revPBE+SOC predicts that Mo2 P4 Ta1 W1 in Pmm2, No. 25 has a density of states within about 0.2 eV of the Fermi level of 0.374 states/eV per atom.
rVV10 gives Cd3 Cu1 O6 Sn2 in P4mm, No. 99 a density of states within about 0.4 eV of the Fermi level of 0.211 states/eV per atom.
PBEsol gives MnP-type NiSi in Pnma (+1.5% biaxial strain in the (001) plane) a longest distance from Si to its first shell of neighbours of 2.704 Å and a strain normal to the (001) plane of -1.609 %.
MACE-MPA-0 (machine-learned potential) predicts that Mg2BeZnTe4 in R3m has a shear modulus (Hill average) of 17.66 GPa, a Young's modulus (Hill average) of 46.97 GPa, an elastic constant C11 of 71.41 GPa, an elastic constant C12 of 33.25 GPa, an elastic constant C13 of 28.60 GPa and an elastic constant C33 of 91.05 GPa.
PBEsol gives Al1 Ga2 In2 N5 in R3m, No. 160 a volume of 12.8 Å³ per atom.
PBEsol gives Al1 In1 O3 in R32, No. 155 (-1.5% biaxial strain in the (0001) plane) a volume of 10.4 Å³ per atom.
PBEsol predicts that a free-standing 2D crystal of Ge1 S1 has an electron affinity of 3.31 eV.
PBE gives Cd1 Cu2 O4 Sn1 in P-3m1, No. 164 (+0.8% biaxial strain in the (11-20) plane) (remark: doubtful: the average over energy may be far from the value at the Fermi level itself, and can even change the other way) a density of states within about 0.2 eV of the Fermi level of 0.613 states/eV per atom.
r²SCAN predicts that C2 N3 Ti5 in C2/m, No. 12 (+0.5% biaxial strain in the (001) plane) has a volume of 9.8 Å³ per atom.
PBE gives C1 Hf1 N2 Ti2 in P3m1, No. 156 (+2% biaxial strain in the (0001) plane, other dimensions held) a density of states within about 0.2 eV of the Fermi level of 0.381 states/eV per atom, an energy relative to the unstrained cell of 14.80 meV/atom and a mean in-plane stress, positive in tension of 11.31 GPa.
LDA gives As1 Ti1 in Fm-3m, No. 225 a density of states within about 0.2 eV of the Fermi level of 0.792 states/eV per atom, a mean Fermi velocity of 4.300 10⁵ m/s, a shear modulus (Hill average) of 73.55 GPa, a Young's modulus (Hill average) of 187.1 GPa, a Poisson's ratio (Hill average) of 0.272 and a longitudinal speed of sound in a polycrystal of 6.142 km/s.
PBE+D3(BJ) gives Mo4SSe4Te3 in P3m1 (+3% biaxial strain in the (0001) plane, other dimensions held) a theoretical band gap of 0.00 eV.
PBE gives Ge1 O5 W1 in Pmma, No. 51 a longest distance from Ge to its first shell of neighbours of 2.009 Å.
r2SCAN+rVV10 predicts that CoCu5Sn6 in P-3m1 (+2% uniaxial strain along [1-100], other dimensions held) has a density of states within about 0.4 eV of the Fermi level of 0.440 states/eV per atom.
r²SCAN gives Ba2 O6 Sn1 Ti1 in P4/mmm, No. 123 (+3% uniaxial strain along [110]) (remark: doubtful) a hole mass (harmonic mean over directions) of 1.270 m_e.
GW (G₀W₀@PBE) gives Br1 K1 O3 in R3m, No. 160 a theoretical band gap of 6.70 eV.
PBE gives La2FeAlO6 in R-3 (+0.8% biaxial strain in the (0001) plane) a largest spin moment on one atom of 3.999 μB.
rVV10 predicts that Bi2 Ru1 in Pnnm, No. 58 has a density of states within about 0.2 eV of the Fermi level of 0.251 states/eV per atom.
PBEsol gives CdZnS2 in P3m1 (-1.2% uniaxial strain along [0001]) a lattice constant a of 3.953 Å, a lattice constant c of 6.453 Å, a density of 4.601 g/cm³, a mean distance to the nearest neighbour of 2.368 Å, a shortest distance from Cd to its first shell of neighbours of 2.480 Å and a longest distance from Cd to its first shell of neighbours of 2.504 Å.
r2SCAN+D3(BJ)-ATM predicts that ordered Ga0.25Al0.75As in Amm2, No. 38 (-1.5% uniaxial strain along [100]) has a static dielectric constant of 10.8.
PBE gives Lu1 O3 Y1 in P3m1, No. 156 (+3% biaxial strain in the (0001) plane, other dimensions held) a theoretical band gap of 3.74 eV.
LDA gives ZnSnO3 in R3m (+1.2% biaxial strain in the (0001) plane) a theoretical smallest direct gap of 0.178 eV. When unstrained ZnSnO3 (R-3) is measured, the band gap is 3.7 eV (powder, optical absorption).
PBEsol predicts that Mn1 Zn1 in Pm-3m, No. 221 (+2% biaxial strain in the (110) plane, other dimensions held) has a mean distance to the nearest neighbour of 2.564 Å, a shortest distance from Zn to its first shell of neighbours of 2.564 Å and a longest distance from Zn to its first shell of neighbours of 2.597 Å.
PBEsol gives LaScNb2O8 in I-4 (-1.5% uniaxial strain along [001]) a mean transverse strain of 0.357 %.
PET-OMAD-S+D3(BJ) (machine-learned potential) gives CuGaI4 in P2/m (at 1.5 GPa) a volume of 26.4 Å³ per atom. Measurements on CuGaI4 (I-4) at ambient pressure find a volume of 35.91 Å³/atom (diffraction).
HSE06+D3(BJ) predicts that Bi1 K3 O3 in P2_13, No. 198 has a theoretical smallest direct gap of 4.518 eV.
PBEsol gives La4ZrSi2O12 in R-3 (-2.4% biaxial strain in the (0001) plane, other dimensions held) an energy relative to the unstrained cell of 19.80 meV/atom and a mean in-plane stress, positive in tension of -11.45 GPa.
PBE+D3(BJ) predicts that Cd1 O6 Si2 Zn1 in R3, No. 146 (+4.5% biaxial strain in the (0001) plane, other dimensions held) has an electron effective mass of 0.27 electron masses.
r2SCAN+SOC gives Pb1 Sn1 Te2 in R-3m, No. 166 a volume of 33.5 Å³ per atom.
PET-OMat-S (machine-learned potential) predicts that Ga2 In1 Sb3 in P3m1, No. 156 has a bulk modulus of 39 GPa.
HSE03 predicts that WSn3S3Se5 in P3m1 has a theoretical band gap of 0.00 eV.
PBEsol gives Mg2GeSiN4 in Pc a volume of 11.2 Å³ per atom.